Calculated properties

ScTe in P63/mmc, under biaxial strain of -0.75% in the (10-10) plane; SCAN+rVV10; density of states within about 0.2 eV of the Fermi level 0.561 states/eV per atom; energy relative to the unstrained cell 1.154 meV/atom; mean in-plane stress, positive in tension -0.768 GPa
Zn3Hg2MgCaS7 in Cm, pressurized to 0.5 GPa; HSE06; longest distance from S to its first shell of neighbours 2.695 Å; change in volume -0.816 %
GdCuOSe in P4/nmm; r2SCANh; net moment 1.75 μB per atom
SnInAu6 in Cmmm, under +1.5% shear between [100] and [010]; PBEsol; density of states within about 0.2 eV of the Fermi level 0.362 states/eV per atom; energy relative to the unstrained cell 0.272 meV/atom; shear stress 0.328 GPa
Al5GaSbAs5 in Pmm2; HSE06 (remark: doubtful); hole mass (harmonic mean over directions) 0.274 m_e
BiIn2Pd4Zr4Sb in I-4, +1.5% biaxial strain parallel to (001), zero out-of-plane strain; r2SCAN; energy relative to the unstrained cell 8.083 meV/atom; mean in-plane stress, positive in tension 3.842 GPa
ordered Hf0.5Ti0.5SiC2 in P3m1; LDA; calculated smallest direct gap 1.011 eV
BiIrTi6 in Pm-3; HSE06 (remark: without LO-TO splitting); top optical phonon 347 cm⁻¹
Nb2NiAl3 in R-3m; MACE-MPA-0 (machine-learned potential); bulk modulus 162 GPa
GaAl2Sb3 in P3m1; HSE06; energy of formation -0.26 eV per atom
L10 PtFe in P4/mmm; PBEsol (remark: not the ground state); energy of formation -0.18 eV per atom [experiment: formation enthalpy = -45.9 kJ/mol (give or take 0.02)]
YPd4Cu2Si in R-3m, +0.75% biaxial strain in the (0001) plane; r2SCAN; lattice constant a 4.410 Å; lattice constant c 21.82 Å; density 9.077 g/cm³; mean distance to the nearest neighbour 2.531 Å; shortest distance from Si to its first shell of neighbours 2.316 Å; longest distance from Si to its first shell of neighbours 2.642 Å
ZnAs2Te in R3m, under biaxial strain of +0.5% in the (0001) plane; r2SCAN+D3(BJ) (remark: doubtful); mean electron mass 0.23 electron masses
Al2SeS in Cm; LDA; calculated band gap 1.32 eV
W2MnPd9 in P4/mmm; HSE06; energy of formation -0.19 eV per atom
C12H6N2O2S in P21/c, pressurized to 2 GPa; r2SCAN+D4; volume 9.7 Å³ per atom [experiment: C12H6N2O2S (P21/c) at ambient pressure: volume = 10.99 Å³/atom (120 K, diffraction)]
ordered PbSn2Mg0.5Cd0.5Te4 in Fmmm; r2SCAN; density 6.705 g/cm³; mean distance to the nearest neighbour 3.098 Å; lattice constant a 8.908 Å; lattice constant b 12.73 Å; lattice constant c 17.88 Å; mean distance from the Mg site to its 6 nearest neighbours 3.044 Å
HfCuGa in P-62m; r2SCAN+SOC; volume 15.8 Å³ per atom
Co4RuIrSc2C2 in I4/mmm; PET-OMat-S (machine-learned potential); energy of formation -0.33 eV per atom
NiSi2 in Pnnm; PBEsol; volume 13.4 Å³ per atom [experiment: NiSi2 (Fm-3m): volume = 13.17 Å³/atom (diffraction)]
WO3 in P-421m; PBEsol; energy of formation -2.21 eV per atom [experiment: WO3 (yellow, P21/c): formation enthalpy = -200.8 kcal/mol (298 K)]
Ga5Mn2 in P4/mbm, pressurized to 12 GPa; PBEsol; change in volume -7.807 %
LiCuIn2Se2S2 in C2; HSE06; volume 23.7 Å³ per atom
Cu5SnSi in P4/mmm; PET-OMat-S (machine-learned potential) (remark: without LO-TO splitting); top optical phonon 338 cm⁻¹
BiF4 in P1; CAM-B3LYP; calculated band gap 5.00 eV
Ba2ZrPbO6 in P4/mmm; HSE06; calculated band gap 1.65 eV
SbNSe in P21/c, +1% biaxial strain in the (001) plane; optB88-vdW (remark: doubtful); mean electron mass 0.69 electron masses
BiSnCaBaO6 in F-43m, pressurized to 9 GPa; OFR2; calculated band gap 0.00 eV
Al4CuNi2 in R-3m; HSE06; density of states within about 0.2 eV of the Fermi level 0.374 states/eV per atom
Al4Co3Fe in P4/mmm; PBEsol; volume 11.3 Å³ per atom
alpha-KrF2, pressurized to 1.5 GPa; HSE06+D3; lattice constant a 4.062 Å; lattice constant c 6.469 Å; density 3.790 g/cm³; mean distance to the nearest neighbour 1.875 Å; shortest distance from Kr to its first shell of neighbours 1.875 Å; longest distance from Kr to its first shell of neighbours 1.875 Å [experiment: KrF2 (I4/mmm) at ambient pressure: a = 4.179, c = 6.489 Å (single crystal, 148 K, single-crystal X-ray diffraction); KrF2 (tetragonal) at ambient pressure: density = 3.24 g/cm³ (298 K)]
Pb4ZnSe5 in R-3m; PBEsol; energy of formation -0.48 eV per atom